First-principles data

Compound & Symmetry & System & Method & Remark & Highest optical phonon frequency at Γ [cm⁻¹] & measured \\
\hline
SnSiO$_{4}$ & #65 & +1.5% shear, axes [001] and [010] & DFT-r2SCAN & without LO-TO splitting & 859 & - \\
HfZrSe$_{3}$Te & #156 & - & rev-vdW-DF2 & without LO-TO splitting & 247 & - \\
CuAg$_{2}$SnTe$_{4}$ & #121 & - & DFT (LDA) & without LO-TO splitting & 193 & - \\
TiTaGe & #139 & - & DFT-PBEsol & without LO-TO splitting & 275 & - \\
Nb$_{5}$Al & #65 & - & DFT-PBEsol & without LO-TO splitting & 319 & - \\
Pb$_{4}$CdS$_{3}$Se$_{2}$ & #107 & +0.75% biaxial strain parallel to (110) & DFT-r2SCAN & without LO-TO splitting & 219 & - \\
aluminium sulphide & #44 & - & DFT-r2SCAN & without LO-TO splitting & 509 & - \\
wurtzite indium monoarsenide & - & - & PET-MAD-S 1.6+D3(BJ) (machine-learned potential) & without LO-TO splitting & 214 & InAs (P63mc): highest zone-centre phonon 217.2 cm⁻¹ (nanostructure, 78 K, Raman scattering) \\
O3-sodium cobalt oxide & - & +1% biaxial strain parallel to (0001) & DFT-PBEsol & without LO-TO splitting & 568 & unstrained NaCoO2 (R-3m): highest zone-centre phonon 586 cm⁻¹ (powder, Raman scattering) \\
Mg$_{2}$ZnHgS$_{4}$ & #111 & - & PET-OMat-S (machine-learned potential) & without LO-TO splitting & 336 & - \\
infinite-layer CaCuO$_{2}$ & - & uniaxial [100] strain of +2%, laterally clamped & rev-vdW-DF2 & without LO-TO splitting & 587 & CaCuO2 (infinite-layer, P4/mmm): highest zone-centre phonon 573 cm⁻¹ (film, 300 K, infrared reflectivity) \\
monoclinic As2Se3 & P21/c & +2.25% biaxial strain in the (010) plane, other dimensions held & rVV10 & without LO-TO splitting & 254 & - \\